DFT results

[RPBE] Si3Ti5 (P63/mcm): lattice parameter a = 7.519 Å, unit cell dimension c = 5.172 Å [observed: a = 7.44, c = 5.14 Å (D8_8)]
[GGA-PBE] A15 Cr3Ga (Pm-3n): lattice parameter a = 4.594 Å [observed: a = 4.645 Å (Cr3Si type)]
[r²SCAN] C14 Os2Y (P63/mmc): lattice parameter a = 5.270 Å, unit cell dimension c = 8.915 Å [observed: a = 5.307, c = 8.786 Å (MgZn2 type (C14))]
[vdW-DF-cx] I2Mo (Cmce): lattice parameter a = 15.751 Å, lattice parameter b = 12.546 Å, unit cell dimension c = 12.530 Å [observed: a = 15.803, b = 12.562, c = 12.562 Å (diffraction, on the paper's own axes)]
[GGA-PBEsol] full-Heusler Ru2SiTi: lattice parameter a = 5.937 Å [observed: a = 5.96 Å (L2_1, powder, XRD Rietveld refinement)]
[HSEsol] IrS2 (Pnma): lattice parameter a = 19.581 Å, lattice parameter b = 3.550 Å, unit cell dimension c = 5.579 Å [observed: a = 19.791, b = 3.567, c = 5.624 Å (diffraction, on the paper's own axes)]
[BEEF-vdW] alpha-MnMoO4: lattice parameter a = 10.636 Å, lattice parameter b = 9.689 Å, unit cell dimension c = 7.229 Å, β = 105.71 ° [observed: a = 10.469, b = 9.516, c = 7.143 Å (single crystal, single-crystal X-ray diffraction, on the paper's own axes)]
[LAK] gamma-N4Si3: lattice parameter a = 7.737 Å [observed: a = 7.8 Å (γ, powder, X-ray diffraction)]
[MS2] cyclohexasulfur (S): lattice parameter a = 10.966 Å, unit cell dimension c = 4.787 Å [observed: a = 10.818, c = 4.28 Å (rhombohedral, S6 rings, 298 K, X-ray diffraction)]
[revTPSS] rhombohedral F3Ga: lattice parameter a = 5.069 Å, unit cell dimension c = 13.183 Å [observed: a = 5, c = 12.97 Å (VF3 type)]
[HSE06+D3] Ba2BiInS5 (Cmc21): lattice parameter a = 4.119 Å, lattice parameter b = 18.064 Å, unit cell dimension c = 12.610 Å [observed: a = 4.253, b = 18.252, c = 12.685 Å (293 K, diffraction, on the paper's own axes)]
[LAK] sursassite Al3H3Mn2O14Si3: lattice parameter a = 8.672 Å, lattice parameter b = 5.772 Å, unit cell dimension c = 9.744 Å, β = 109.12 °